Calculations on Co3CaSr2Si6 in C2/m, no. 12 with r2SCAN meta-GGA yield a compression modulus of 95 GPa. Calculations on lanthanum digermanide in I4_1/amd, no. 141 (on the lattice of LaSi2) with r2SCAN meta-GGA yield a min. optical phonon freq. at Γ (imag. as negative) of 65.08 cm^-1. Calculations on SnPb3S2Se2 in Cm with AK13 (remark: doubtful) yield a hole eff. mass (directional harmonic avg.) of 0.218 m_0. With PET-MAD-S 1.6 (machine-learned potential), we obtain for OsYNaH6 in F-43m, no. 216 a polycrystalline shear modulus in the Voigt-Reuss-Hill approximation of 42.07 GPa, a VRH Young's modulus of 104.7 GPa, a C11 of 129.2 GPa, a C12 of 37.85 GPa, a C44 of 39.81 GPa and an isotropic Poisson ratio (VRH) of 0.244. Calculations on Sc2Br4ICl in Cm, no. 8 with DFT-LDA yield an atomic volume of 28.8 Å^3/atom. Calculations on RhNaS2 in P-3m1, no. 164 (+2% uniaxial strain along [11-20], other dimensions held) with PBE0 yield a theoretical bandgap energy of 2.75 eV. With GGA-PBEsol, we obtain for hexagonal diamond silicon an atomic volume of 20.1 Å^3/atom. In experiments on Si (Fd-3m), the volume is 20.02 Å³/atom (diffraction). Calculations on AuBa2Sb in P4/mmm, no. 123 (on the lattice of Sr2AuSb) with vdW-DF3-opt1 yield a N(E) within ~0.2 eV of E_F of 0.338 states/eV per atom and a Fermi-surface average of v_F of 5.060 10⁵ m/s. Calculations on ZnTi3C in Pm-3m, no. 221 with r2SCAN meta-GGA yield a formation energy of -0.60 eV atom⁻¹. With rVV10, we obtain for Ge3S5Se in Cm, no. 8 (+3% biaxial strain in the (001) plane) (remark: without LO-TO splitting) an ω_max(Γ) of 347 cm^-1. Calculations on ScYO2S in P4mm, no. 99 with r2SCAN meta-GGA (remark: doubtful) yield a c-axis κ_lat at 300 K of 9.973 W/m-K. Calculations on SnPb5Si4Ge2 in Cm with MACE-MPA-0 (machine-learned potential) yield an atomic volume of 30.1 Å^3/atom.